compound  symmetry  system  measured  theory  remark  result
orthorhombic Sc<sub>2</sub>Pt<sub>3</sub>Si<sub>2</sub>  Pbam  -  -  DFT (PBE)  -  longest center-to-vertex distance in the Pt coordination polyhedron 2.562 Å
Y2Ni2BiSb  R3m  +3% biaxial strain in the (0001) plane  -  DFT (PBEsol)  -  a-axis lattice constant 4.609 Å; cell length c 21.48 Å; calculated density 7.892 g/cm³; ⟨d<sub>NN</sub>⟩ 2.682 Å; distance from yttrium to the closest atom in its first coordination shell 2.655 Å; longest center-to-vertex distance in the Y coordination polyhedron 3.241 Å
trigonal Cd<sub>2</sub>AsCl  P3m1  -  -  DFT (PBE)  -  lowest ω<sub>opt</sub>(Γ) (< 0 if imaginary) 30.55 1/cm
FePtNi6  Fm-3m  -4.5% uniaxial strain along [111]  -  MACE-MPA-0 (machine-learned potential)  -  ΔE vs. the undeformed cell 26.28 meV per atom; uniaxial stress (tension positive) -15.96 GPa
monoclinic Na<sub>3</sub>Li<sub>2</sub>Cl<sub>5</sub>  C2/m  -  -  AM05  -  volume per atom 21 Å3/atom
Na2ZnO2  Ibam  -  -  DFT-LDA  doubtful  hole conductivity effective mass (directional harmonic mean) 1.274 m_e
tetragonal InBP<sub>2</sub>  P-4m2  -  -  RPBE+D3  -  volume per atom 18 Å3/atom
TiNbSi2  Immm  +1% biaxial strain in the (001) plane  -  DFT (PBE)  -  average DOS within approximately ±0.2 eV of the Fermi level 0.479 states/eV per atom; ⟨v<sub>F</sub>⟩ 5.340 10⁵ m/s; ΔE vs. the undeformed cell 1.697 meV per atom; half-trace of the in-plane stress tensor (compression negative) 1.764 GPa
trigonal Al<sub>2</sub>BN<sub>3</sub>  P3m1  at 2 GPa  -  DFT (PBEsol)  -  hole conductivity effective mass (directional harmonic mean) 0.837 m_e
LiMg2  P-3m1  +0.75% uniaxial strain along [11-20]  -  DFT (PBEsol)  -  volume per atom 22 Å3/atom
trigonal MgZnSe<sub>2</sub>  P3m1  -  -  PBEsol+D3(BJ)  -  lowest ω<sub>opt</sub>(Γ) (< 0 if imaginary) 49.09 1/cm
cubic ZnCd<sub>3</sub>O<sub>4</sub>  P-43m  uniaxial [001] strain of +1.5%  unstrained ZnCd3O4 (alloy, Fm-3m): optical gap = 2.8 eV  r2SCAN meta-GGA  -  calculated band gap E<sub>g</sub> 0.2 eV
cubic Ba<sub>2</sub>ZrPbO<sub>6</sub>  Fm-3m  -  -  DFT (PBEsol)  -  lowest ω<sub>opt</sub>(Γ) (< 0 if imaginary) -103.4 1/cm; orientationally averaged electronic relative permittivity ε<sub>r</sub>,∞ 5.192; n<sub>∞</sub> (orientational average) 2.279; linear birefringence (e-ray index minus o-ray index) 0.000
cubic MnFeNi<sub>6</sub>  Fm-3m  (001)-plane biaxial strain: -2.25%, cell clamped out of plane  -  DFT (PBEsol)  -  ⟨d<sub>NN</sub>⟩ 2.420 Å; distance from manganese to the closest atom in its first coordination shell 2.420 Å; longest center-to-vertex distance in the Mn coordination polyhedron 2.448 Å
rutile titania  -  ε<sub>biax</sub> = +1.5% in the (001) plane  unstrained TiO2 (rutile, P42/mnm): electronic permittivity = 7 (single crystal, direction not clearly stated), refractive index = 2.62 (smaller of the two principal indices)  DFT (PBE)  -  lowest ω<sub>opt</sub>(Γ) (< 0 if imaginary) -124.0 1/cm; orientationally averaged electronic relative permittivity ε<sub>r</sub>,∞ 7.825; n<sub>∞</sub> (orientational average) 2.797
orthorhombic barium zinc fluoride  Cmc2<sub>1</sub>  -  -  r2SCAN+rVV10  -  formation energy per atom -3.4 eV per atom
rhombohedral Ti<sub>4</sub>C<sub>3</sub>N  R-3m  -  -  DFT (PBE)  -  average DOS within approximately ±0.2 eV of the Fermi level 0.209 states/eV per atom
tetragonal Hf<sub>2</sub>Nb<sub>2</sub>TiC<sub>5</sub>  I4mm  at 6 GPa  -  DFT (PBEsol)  -  dilatation ΔV/V -2.031 %
ZrSi5C6  P3m1  -  -  WC  -  calculated band gap E<sub>g</sub> 0.7 eV
tetragonal NaBi  P4/mmm  at 0.5 GPa  -  CHGNet 0.3.0 (machine-learned potential)  -  volume per atom 29 Å3/atom
CdSnAs2  R-3m  -  -  revTPSS  -  average DOS within approximately ±0.2 eV of the Fermi level 0.554 states/eV per atom; ⟨v<sub>F</sub>⟩ 7.540 10⁵ m/s; total-energy difference E − E_I-42d 53.63 meV per atom
cubic titanium dihydride  -  -  a = 4.454 Å (CaF2 type), density = 3.752 g/cm³ (fcc)  DFT (PBE)  -  a-axis lattice constant 4.422 Å; calculated density 3.831 g/cm³; ⟨d<sub>NN</sub>⟩ 1.915 Å; distance from titanium to the closest atom in its first coordination shell 1.915 Å; longest center-to-vertex distance in the Ti coordination polyhedron 1.915 Å
rhombohedral bismuth antimonide  R3m  -  -  HSE03  doubtful: the gap is so narrow that the bands may be crossed or inverted  calculated band gap E<sub>g</sub> 0.1 eV
trigonal TaNbN<sub>2</sub>  P3m1  -  -  DFT-LDA  -  volume per atom 13 Å3/atom
cubic Na<sub>3</sub>BiSe<sub>4</sub>  I-43m  -  -  DFT-LDA  -  lowest ω<sub>opt</sub>(Γ) (< 0 if imaginary) 30.80 1/cm
ScBi2FeO6  R3  -  -  DFT (PBEsol)  not the ground state  volume per atom 13 Å3/atom
cubic SmLaCrGa<sub>6</sub>  F-43m  -  -  DFT (PBE)  -  average DOS within approximately ±0.2 eV of the Fermi level 1.256 states/eV per atom; spin polarization near the Fermi level 68.53 %; highest spin magnetic moment among all atomic sites 5.337 Bohr magnetons
rhombohedral Sn<sub>2</sub>HfZrO<sub>6</sub>  R3m  at 6 GPa  -  PET-OMAD-S (machine-learned potential)  -  volume per atom 14 Å3/atom
rhombohedral Ga<sub>3</sub>AlO<sub>6</sub>  R3  (0001)-plane biaxial strain: +1.6%, cell clamped out of plane  -  DFT (PBEsol)  -  electron effective mass m* 0.26 m_e
cubic hafnium monocarbide  Fm-3m  in the TaC lattice  unstrained HfC (B1 NaCl, Fm-3m): shear modulus = 195 GPa (298 K), C12 = 114 GPa (298 K); unstrained HfC (Fm-3m): Young's modulus = 460 GPa, C11 = 500 GPa, C44 = 180 GPa; unstrained HfC (rock salt, Fm-3m): Poisson's ratio = 0.17  PET-OMAD-S (machine-learned potential)  -  Hill shear modulus 211.1 GPa; aggregate Young's modulus Y (VRH) 536.5 GPa; elastic stiffness constant C<sub>11</sub> 845.2 GPa; elastic stiffness constant C<sub>12</sub> 162.9 GPa; elastic stiffness constant C<sub>44</sub> 151.5 GPa; Hill-averaged Poisson ratio 0.271
rhombohedral Ru<sub>2</sub>NiAg  R-3m  -  -  PET-OMat-S (machine-learned potential)  without LO-TO splitting  highest-frequency Γ mode without LO–TO splitting 258 1/cm
orthorhombic Al<sub>4</sub>PAs<sub>3</sub>  Amm2  -  -  DFT (PBEsol)  -  volume per atom 22 Å3/atom